Calculations on AuCuSnBi (P3m1) ((11-20)-plane biaxial strain: -1%) with DFT (r2SCAN) yield a cell volume per atom of 22.0 Å³ per atom. Calculations on Ta5CN4 (R-3m) (at 3 gigapascals) with DFT (PBEsol) yield a relative volume variation of -0.859 %. Calculations on Ba2ScVN4 (P4mm) ((100)-plane biaxial strain: -1.2%) with DFT (PBE) yield a cell volume per atom of 16.4 Å³ per atom. With PBEsol+U, we obtain for cubic double perovskite Sr2MnMoO6 (remark: doubtful: so small a gap may close between the k-points) a calculated Eg of 0.02 eV. Calculations on ScGa2Al3N6 (Cm) with DFT (PBEsol) (remark: doubtful) yield a mh* (harmonic average over directions) of 2.212 m₀. Calculations on a 2D slab of PtS2 (ε_biax = +1.2% in plane) with PET-MAD-S 1.6+D3(BJ) (machine-learned potential) yield a strain energy of 3.339 meV atom⁻¹ and an average in-plane stress (tensile positive) of 1.215 N/m. With PBEsol+D3(BJ), we obtain for Cs2HgCl4 (P21) ((010)-plane biaxial strain: -0.8%) (remark: doubtful: it relaxed to a cell whose proportions differ from the given one's by over 8%) a mh* (harmonic average over directions) of 0.925 m₀, a strain energy of 0.501 meV atom⁻¹ and a mean in-plane normal stress in the tension-positive convention of -0.324 GPa. In experiments on unstrained HFeO2 (Pnma), the volume is 8.63 Å³/atom (273 K, diffraction). Calculations on α-HFeO2 ((010)-plane biaxial strain: +2%) with SevenNet-0 (machine-learned potential) yield a cell volume per atom of 9.2 Å³ per atom. Calculations on AuLi5Cl6 (R3) with DFT (PBE) yield a heat of formation of -1.53 eV/atom. In experiments on CuV2S4 (spinel, Fd-3m) at ambient pressure, the band gap is 0 eV (a metal, no gap). Calculations on CuV2S4 (Fd-3m) (at 4.5 gigapascals) with vdW-DF-cx yield a calculated Eg of 0.00 eV. With SevenNet-l3i5 (machine-learned potential), we obtain for PdCo2Si3 (P4mm) (remark: doubtful: it relaxed to a cell whose proportions differ from the given one's by over 8%) a heat of formation of -0.46 eV/atom. With PBE+D2, we obtain for LiPO3 (R3m) a calculated Eg of 3.17 eV.